Simulation summary

| crystal | symmetry | case | experiment | theory | remark | result |
|---|---|---|---|---|---|---|
| PtPdSi₂ | Pmn2₁, No. 31 | -3% equibiaxial strain in (001) | - | PBE | - | d_max from Si to its first coordination shell 2.753 angstrom; out-of-plane strain normal to (001) 3.358 % |
| Na₂LiNbO₄ | P6̄m2, No. 187 | - | - | revPBE | without LO-TO splitting | highest optical phonon frequency at Γ 750 1/cm |
| magnesium germanium nitride | R3̄m, No. 166 | - | MgGeN2 (Pna21): band gap 4.28 eV (film, optical transmittance) | PBE0@PBE | - | calculated energy band gap 4.3 eV |
| Sc₃CoB₂C₂ | Imm2, No. 44 | +1% equibiaxial strain in (010) | - | PBEsol | - | density of electronic states g(E) within roughly 0.2 eV on either side of the Fermi level 0.639 states/eV per atom; energy difference ΔE with respect to the unstrained lattice 1.558 meV/atom; mean in-plane normal stress in the tension-positive convention 2.165 GPa |
| γ-dinickel orthosilicate | - | ferromagnetic order | - | mBJ | - | net spin moment 0.6 μ_B/atom |
| Ga₂Ge₂O₇ | Fd3̄m, No. 227 | - | - | PBE | - | minimum optical phonon frequency ω_min at the Γ point (imaginary modes negative) -109.1 1/cm; signed birefringence (n_ε − n_ω) 0.000 |
| ScInN2 | P4/mmm | +3% uniaxial strain along [001], other dimensions held | - | SevenNet-0 (machine-learned potential) | without LO-TO splitting | highest optical phonon frequency at Γ 406 1/cm |
| cobalt monoaluminide | Pm3̄m, No. 221 | at the lattice parameters of RuAl | unstrained CoAl (B2, Pm-3m): Young's modulus 294 GPa | MACE-MPA-0 (machine-learned potential) | - | G_Hill 64.39 GPa; VRH-averaged elastic modulus E 148.4 GPa; single-crystal elastic constant C11 136.0 GPa; single-crystal elastic constant C12 38.81 GPa; single-crystal elastic constant C44 77.74 GPa; Voigt-Reuss-Hill Poisson ratio ν_VRH 0.153 |
| TiCo | Pm3̄m, No. 221 | - | Debye temperature 400 K (from elastic constants, quoted from Siethoff) | EAM (force field) | not the ground state | longitudinal wave velocity of the polycrystalline aggregate 5.199 km s⁻¹; aggregate shear-wave velocity V_S 2.190 km s⁻¹; elastic-constant Debye temperature T_D 304.6 K |
| HfTi₃NbN₅ | R3m, No. 160 | -0.5% equibiaxial strain in (0001) | - | PBE | - | cell volume per atom 10 Å³ per atom |
| TiOsP | P6̄2m, No. 189 | -3% (101̄0) biaxial strain, out-of-plane dimension fixed | - | r2SCAN | - | mean in-plane normal stress in the tension-positive convention -20.65 GPa |
| HfTaC2 | Pm | - | - | PBE | - | density of electronic states g(E) within roughly 0.4 eV on either side of the Fermi level 0.254 states/eV per atom |